1. scheelite-type BaMoO4: r2SCAN+D3 volume 16.6 Å³ per atom; vs lab value: volume = 16.67 Å³/atom (298 K, diffraction)
2. Rh2S3 [Pbcn]: r2SCAN0 volume 15.4 Å³ per atom; vs lab value: volume = 15.54 Å³/atom (diffraction)
3. zinc-blende AlN: RPBE TO phonon at Γ 623 cm⁻¹; vs lab value: zone-centre TO phonon = 655 cm⁻¹ (zincblende)
4. Bi1 O4 Ta1 [Pnna, no. 52]: r2SCAN+rVV10, corrected for spin-orbit coupling formation energy -2.40 eV per atom
5. CoNb2O6 [Pbcn]: B3LYP theoretical least direct gap 4.04 eV
6. hcp Tc: r2SCAN+D4 lattice constant a 2.731 Å, lattice constant c 4.372 Å; vs lab value: a = 2.738, c = 4.394 Å (hcp, A3, 293 K)
7. brannerite-type MgV2O6, structure relaxed at the r²SCAN level: RPA formation energy -2.51 eV per atom; vs lab value: formation enthalpy = -2208.3 kJ/mol, or -2.5431 eV/atom (298 K)
8. Au2 Hf1 [I4/mmm, no. 139]: HSEsol formation energy -0.61 eV per atom
9. Ba1 In2 La2 Se7 [Pbam, no. 55]: revPBE lattice constant a 12.424 Å, lattice constant b 13.234 Å, lattice constant c 4.268 Å
10. Ni2 P1 [P-62m, no. 189]: rVV10 formation energy -0.37 eV per atom; vs lab value: formation enthalpy = -44 kcal/mol (298 K)
11. monoclinic NaSbS2: HSEsol theoretical band gap 1.39 eV; vs lab value: band gap = 1.73 eV (monoclinic, powder, 300 K, UV-Vis diffuse reflectance)
12. α-Sb5O7I: B3LYP volume 23.4 Å³ per atom; vs lab value: volume = 19.20 Å³/atom (diffraction)